{"compound": "otavite (CdCO3)", "space_group": "R-3c", "method": "DFT (r2SCAN)", "volume [Å³/atom]": 11, "experimental value": "volume = 11.39 Å³/atom (diffraction)"}
{"compound": "ordered Hg0.5Zn0.5Te", "space_group": "P6_3mc", "method": "r2SCAN+SOC", "volume [Å³/atom]": 32}
{"compound": "Mo2Co", "space_group": "Fm-3m", "system": "at 16 GPa", "method": "EAM (force field)", "volume [Å³/atom]": 16}
{"compound": "B1 PbSe", "system": "at 2 GPa", "method": "DFT (PBE)", "volume [Å³/atom]": 29, "experimental value": "PbSe (Fm-3m) at ambient pressure: volume = 28.71 Å³/atom (diffraction)"}
{"compound": "Fe4Pd2AlBi", "space_group": "R3m", "method": "PET-OMat-S (machine-learned potential)", "volume [Å³/atom]": 15}
{"compound": "ordered Ge0.875Sn0.125", "space_group": "P3m1", "method": "GFN1-xTB (tight binding)", "volume [Å³/atom]": 25}
{"compound": "Rb2Ni3ZrF12", "space_group": "R-3m", "method": "PBE+U", "volume [Å³/atom]": 17}
{"compound": "antiperovskite Ca3SnO", "space_group": "Pm-3m", "method": "DFT-LDA", "volume [Å³/atom]": 21, "experimental value": "volume = 22.59 Å³/atom (diffraction)"}